BiSb (P63/mmc)
functional: MS2
mean atomic volume: 31 Å³ per atom

Ca2CoReO6 (I4/m)
functional: SevenNet-0 (machine-learned potential)
mean atomic volume: 12 Å³ per atom

Sr2ZrTiO6 (I4/m)
functional: CHGNet 0.3.0 (machine-learned potential)
mean atomic volume: 13 Å³ per atom

nickel bromide (NiBr2) (P-3m1), starting from the C2/m structure
functional: LDA
mean atomic volume: 22 Å³ per atom
expt.: NiBr2 (R-3m): volume 24.21 Å³/atom (diffraction)

SiSn (P3m1)
functional: SCAN
mean atomic volume: 27 Å³ per atom

CsH (Pm-3m)
functional: SevenNet-0 (machine-learned potential)
mean atomic volume: 28 Å³ per atom
expt.: CsH (Fm-3m): volume 32.40 Å³/atom (diffraction)

tantalum nitride (TaN) (P6_3mc)
functional: PBEsol
mean atomic volume: 13 Å³ per atom
expt.: TaN (P6/mmm): volume 11.28 Å³/atom (diffraction)

PtPdGe2 (Pmn2_1), uniaxial [100] strain of -1%
functional: SevenNet-0 (machine-learned potential)
mean atomic volume: 17 Å³ per atom